Calculated properties

| crystal | symmetry | system | measured | method | remark | result |
|---|---|---|---|---|---|---|
| ZrTiO4 | Pmmm | +2% uniaxial strain along [001] | unstrained ZrTiO4 (alloy, Pbcn): band gap 3.65 eV (diffuse reflectance at room temperature) | GLLB-SC | - | computed band gap 3.8 eV |
| ordered W0.5Mo0.5O3 | Amm2 | (001)-plane biaxial strain: +2% | - | PBEsol | - | energy relative to the unstrained cell 9.925 meV/atom; mean in-plane stress, positive in tension 5.669 GPa |
| Ta2TiAl9 | Fmmm | - | - | r2SCAN | doubtful: it includes the strain energy of another functional's geometry | energy of formation -0.4 eV/atom |
| ZrSeTe | - | sheet, -2% uniaxial strain in its plane, at right angles to a shortest lattice vector | - | LDA | doubtful | work function 5.1 eV |